Compound, Space group, Case, Functional, Remark, Result, experiment
Al₂Ga₂B₃As₇, I-4m2, at a pressure of 2.5 GPa, r2SCAN+rVV10, -, calculated band gap 0.85 eV, -
ZnHgS2, P-4m2, on the lattice of CdHgS2, PBEsol+D3(BJ), -, electron effective mass 0.05 electron masses, -
Ga₄Nb₃Ta₃, Amm2, -, r²SCAN, -, lattice constant a 3.500 Å; lattice constant b 9.738 Å; lattice constant c 9.733 Å; density 11.02 g/cm³; mean distance to the nearest neighbour 2.567 Å, -
Ag₂P, P6/mmm, -, GGA-PBE, doubtful: the cell is unstable against strain in DFT, elastic constant C11 100.5 GPa; elastic constant C12 117.1 GPa; elastic constant C13 45.38 GPa; elastic constant C33 179.5 GPa; elastic constant C44 -7.61 GPa, -
PtSnS₄, P2/m, at a pressure of 4 GPa, PET-OMat-S+D3(BJ) (machine-learned potential), without LO-TO splitting, highest zone-center phonon 350 cm⁻¹, -
La2Co3, Cmce, +2% uniaxial strain along [100], r²SCAN, -, density of states within about 0.2 eV of the Fermi level 0.853 states/eV per atom; spin polarisation near the Fermi level -20.75 %; largest spin moment on one atom 1.639 μB, "unstrained La2Co3 (Cmce): ordered moment = 0.35 μB (powder, for Co, neutron diffraction)"
InYN₂, P4/mmm, +2% (001) biaxial strain, GGA-PBEsol, -, "density of states at the Fermi level 0.030 states/eV per atom; energy relative to the unstrained cell 10.06 meV/atom; mean in-plane stress, positive in tension 5.818 GPa", -
Ni₁₃Y₃B₂, P6/mmm, at a pressure of 4.5 GPa, LDA, -, density of states within about 0.4 eV of the Fermi level 0.756 states/eV per atom; largest spin moment on one atom 0.001 μB, -
NbTaN₂, C2/m, -, r²SCAN, -, lattice constant a 10.34 Å; lattice constant b 3.106 Å; lattice constant c 5.452 Å; density 11.59 g/cm³; mean distance to the nearest neighbour 2.140 Å; β of the conventional cell 98.61 °, -
Co₈MoNb₂Ti, P-4m2, -, GGA-PBE, -, formation energy -0.12 eV per atom, -
W₂GaLiO₈, P2/c, +4.5% shear deformation between [001] and [010], GGA-PBEsol, -, mean distance to the nearest neighbour 1.858 Å; shortest distance from Ga to its first shell of neighbours 1.908 Å; longest distance from Ga to its first shell of neighbours 2.149 Å, -
AlGa₄InP₆, P3m1, -, GGA-PBE, -, formation energy -0.40 eV per atom, -
HfMgO₃, R3c, -, GGA-PBE, doubtful, calculated band gap 5.18 eV, -
Al₆CuIr, P-6m2, at a pressure of 7.5 GPa, MACE-MPA-0 (machine-learned potential), -, volume 14.6 Å³ per atom, -
Cu₂TiZr, P4mm, +1% (001) biaxial strain, MACE-MPA-0 (machine-learned potential), -, "energy relative to the unstrained cell 0.627 meV/atom; mean in-plane stress, positive in tension 0.638 GPa", -
Si3GeSn2, Imm2, -1% uniaxial strain along [010], GFN1-xTB (tight binding), -, volume 25.4 Å³ per atom, -
Na2Pb6BiSbO12, R-3, -, SevenNet-l3i5 (machine-learned potential), -, elastic constant C44 21.57 GPa; Poisson's ratio (Hill average) 0.354; longitudinal speed of sound in a polycrystal 3.365 km/s; transverse speed of sound in a polycrystal 1.600 km/s; elastic Debye temperature 211.7 K, -
Co2SnSi, Imm2, -2% biaxial strain in the (100) plane, MACE-MPA-0 (machine-learned potential), -, "energy relative to the unstrained cell 10.70 meV/atom; mean in-plane stress, positive in tension -5.833 GPa", -
Ni₃CoGe₂Si₂, Pm, +1.5% uniaxial deformation along [010], PET-OMat-S (machine-learned potential), -, volume 12.8 Å³ per atom, -
TiHfO₄, Pmc2₁, +0.75% (100) biaxial strain, GGA-PBEsol, -, calculated band gap 2.77 eV, "TiHfO4 (orthorhombic, Pbcn): optical gap = 3.42 eV (film, annealed, indirect allowed transition, XPS Hf:Ti 0.38:0.62, optical absorption)"
SnCSi₂O₈, P3m1, -, GGA-PBEsol, -, volume 17.5 Å³ per atom, -
Tl2SbBi, P4/mmm, +2% uniaxial strain along [001], GGA-PBEsol, -, "density of states within about 0.2 eV of the Fermi level 0.525 states/eV per atom; mean Fermi velocity 6.478 10⁵ m/s; energy relative to the unstrained cell 1.421 meV/atom; uniaxial stress, positive in tension 0.506 GPa", -
SnSe, Cmcm, -, vdW-DF-C09, -, volume 26.5 Å³ per atom, SnSe (Fm-3m): volume = 27.27 Å³/atom (diffraction)
Ge₃C, Cm, -, GGA-PBEsol, -, mean distance from the C site to its 4 nearest neighbours 2.086 Å, -